First-principles data

formula, symmetry, system, theory, theoretical bandgap [eV], experimental value
TlSe-type In0.5Ga0.5Te, I4/mcm, at 1 GPa, PBEsol, 0.00, -
LaMgZn, P-62m, -, HSE06, 0.00, -
IrW, Cmmm, at the lattice parameters of VIr, HISS+SOC, 0.00, -
ordered PbSe0.25Te0.75, P4/mmm, -, HISS, 0.82, -
B20 RuSi, -, -, PBE0, 1.39, band gap 0.31 eV (activated resistivity)
PtTi2, I4/mmm, -, WC, 0.00, -
CuMoNi2, I4/mmm, -, HSE06, 0.00, -
Au3HfPdSc, Imm2, -, LDA, 0.00, -
Ba2O6TaY, C2/m, -, LDA, 3.55, "Ba2O6TaY (Fm-3m): band gap 4.6 eV (powder, diffuse reflectance)"
HfTiRuPtSb2, Cc, +2.4% uniaxial strain along [010], r2SCAN, 1.06, -
AsGaSZn, R3m, -, WC, 0.84, -
β-NaS, -, -, OFR2, 1.41, -
LiNa2S4Sb, P-42m, -, HSE06, 3.96, -
rock-salt CdS, -, -0.5% axial strain in the [110] direction, HSE06, 1.20, unstrained CdS (β): band gap 2.5 eV (single crystal)
Ba5CaMg3Sr3, Cmm2, -, r2SCAN, 0.00, -
N, P6_3/mmc, at 1 GPa, HSE06+D3, 8.85, "N2 (Pa-3): optical gap 8.5 eV (film, 6 K, VUV absorption)"